Computed values

Measurements on RbZnF3 (P63/mmc) find a volume of 14.50 Å³/atom (diffraction). At the DFT (LDA) level, cubic rubidium trifluorozincate shows an average volume per atom of 13.2 A^3/atom.
According to DFT (LDA), GeSb2Se2Te2 (R-3m) has a lowest optical phonon frequency at Γ (imaginary shown as negative) of 30.44 cm-1.
At the DFT (PBEsol) level, MgHfGa2 (P4/mmm) shows a density of electronic states g(E) within roughly 0.2 eV on either side of the Fermi level of 0.344 states/eV per atom, an average band velocity magnitude at EF of 7.159 10⁵ m/s, a GH of 61.10 GPa, a VRH-averaged elastic modulus E of 150.7 GPa, a second-order elastic constant C11 of 161.1 GPa and a second-order elastic constant C12 of 47.27 GPa.
At the Stillinger-Weber (force field) level, Cd6Se3STe2 (C2) shows a GH of 26.83 GPa, a VRH-averaged elastic modulus E of 68.18 GPa, a highest Gamma-point phonon wavenumber of the calculated cell of 341.6 cm-1, an enthalpy of mixing ΔH_mix from the I-4m2 end members Cd3Se2Te and Cd3S2Te of 1.267 meV per atom, a VRH Poisson's ratio of 0.271 and an aggregate compressional wave velocity VP of 3.872 km s⁻¹.
At the DFT (r2SCAN) level, AgAl4Au3 (No. 107) shows a calculated density of 10.07 g cm⁻³, a mean NN distance of 2.602 Å, an a-axis length of 5.004 Å, a c-axis lattice parameter of 10.63 Å, an average distance between Au and its 6 nearest neighbours of 2.673 Å and an average distance between Ag and its 6 nearest neighbours of 2.696 Å.
At the N12 level, AlCuIrPt (No. 216) shows an enthalpy of formation of -0.54 eV atom⁻¹.
At the r2SCAN+SOC level, BaZnAg3 (I4mm) shows a density of electronic states g(E) within roughly 0.2 eV on either side of the Fermi level of 0.385 states/eV per atom.
At the DFT (r2SCAN) level, LaNi3Si (No. 99) (same cell size and shape as LaPd3Si) shows a density of electronic states g(E) within roughly 0.2 eV on either side of the Fermi level of 0.867 states/eV per atom, an unscreened plasma energy averaged over polarisation directions of 3.322 eV, an unscreened plasma energy in the basal plane of 3.117 eV, a c-axis Drude plasma frequency of 3.699 eV, a direction-averaged ρλ of 15.04 10⁻¹⁶ Ω m² and a (ρλ)_ab of 15.56 10⁻¹⁶ Ω m².
According to MS2, MoS2Se2Sn (No. 187) (remark: doubtful: it includes the strain energy of another functional's geometry) has an enthalpy of formation of -0.32 eV atom⁻¹.
At the PET-OMat-S (machine-learned potential) level, GaLaZn3 (No. 107) shows a lowest optical phonon frequency at Γ (imaginary shown as negative) of 54.95 cm-1.
According to HSEsol, SrCuBiF (P4/nmm) has an average volume per atom of 21.1 A^3/atom.
At the SG4 level, Ir2Si (No. 189) (remark: without LO-TO splitting) shows a highest-frequency Γ mode without LO–TO splitting of 456 cm-1.
According to DFT (r2SCAN), BaMgSrTe3 (No. 63) has an εs of 11.1.
According to DFT (r2SCAN), CoMo (No. 123) has an a-axis length of 2.625 Å, a c-axis lattice parameter of 3.677 Å, a calculated density of 10.15 g cm⁻³, a mean NN distance of 2.613 Å, a shortest Mo–neighbor distance in the first coordination shell of 2.613 Å and a largest Mo–ligand distance in the first coordination shell of 2.625 Å.
At the DFT (PBEsol) level, AlLaYZn (No. 216) (remark: without LO-TO splitting) shows a highest-frequency Γ mode without LO–TO splitting of 222 cm-1.
At the WC level, Cd2GeSiAs2P2 (C2) shows a computed band gap of 0.63 eV.
According to PET-OMAD-S (machine-learned potential), AlN6Sc5 (No. 164) has an average volume per atom of 10.7 A^3/atom.
According to DFT (r2SCAN), Au4HfMn (No. 123) has a computed band gap of 0.00 eV.
According to DD-RSH-CAM+SOC, Ag5Ba2SSe5Y (No. 8) has a computed band gap of 2.24 eV.
At the PET-OMAD-S (machine-learned potential) level, Be2S4Se3Zn5 (No. 160) shows an average volume per atom of 19.1 A^3/atom.
At the DD-r2SCANH level, ordered Sc0.5Ga0.25Al0.25N (No. 12) (under an applied pressure of 2 GPa) shows a computed band gap of 2.34 eV.
Experiment gives BiAlO3 (R3c) a = 5.375, c = 13.391 Å (powder) and a density of 8.201 g/cm³ (perovskite, from unit-cell volume). At the hybrid DFT (HSE06) level, rhombohedral BiAlO3 (R3c) shows an a-axis length of 5.366 Å, a c-axis lattice parameter of 13.38 Å, a calculated density of 8.479 g cm⁻³, a mean NN distance of 1.943 Å and an average distance between Al and its 6 nearest neighbours of 1.925 Å.
According to DFT (r2SCAN), AsZr2 (No. 189) (same cell size and shape as Ti2As) has a phonon contribution to the basal-plane electrical resistivity at 300 K of 65.35 μΩ-cm, a ρph(300 K) along c of 98.50 μΩ-cm, an electron-phonon mass enhancement parameter λ of 0.423 and an average distance an electron travels between collisions at 300 K of 4.200 nm.
At the DFT (r2SCAN) level, Mg2Cd2STe3 (Pmm2) shows an orientationally averaged effective hole mass (harmonic average) of 0.577 mₑ.
According to DFT (PBEsol), Ga3LaSc2 (No. 123) (-0.8% biaxial strain parallel to (001)) has a lowest optical phonon frequency at Γ (imaginary shown as negative) of 80.05 cm-1.
At the DFT (r2SCAN) level, Hf3InZn2 (No. 123) (+0.5% strain applied along the [001] axis) shows a density of electronic states g(E) within roughly 0.2 eV on either side of the Fermi level of 0.718 states/eV per atom, an energy difference ΔE with respect to the unstrained lattice of 0.008 meV per atom and a uniaxial stress (tension positive) of 0.400 GPa.
At the DFT (PBEsol) level, KB2BiO6 (R-3) (remark: without LO-TO splitting) shows a highest-frequency Γ mode without LO–TO splitting of 1205 cm-1.
According to DFT (PBEsol), F2HK3 (No. 71) has a lowest optical phonon frequency at Γ (imaginary shown as negative) of 102.0 cm-1, an ε∞ (isotropic average) of 2.269 and a zero-frequency electronic refractive index (directional average) of 1.506.
At the r2SCAN+rVV10 level, CuIr2Mg3 (No. 65) shows an enthalpy of formation of -0.25 eV atom⁻¹.
At the hybrid DFT (HSE06) level, C3TiZr2 (No. 71) shows a density of electronic states g(E) within roughly 0.2 eV on either side of the Fermi level of 0.104 states/eV per atom.
At the DFT (r2SCAN) level, In3NiPd2 (No. 164) (same cell size and shape as Pd2PtIn3) (remark: without LO-TO splitting) shows a highest-frequency Γ mode without LO–TO splitting of 143 cm-1.
At the hybrid DFT (HSE06) level, InSnSb (P3m1) (+1.5% uniaxial strain along [0001]) shows a density of electronic states g(E) within roughly 0.2 eV on either side of the Fermi level of 0.309 states/eV per atom and an average band velocity magnitude at EF of 10.40 10⁵ m/s.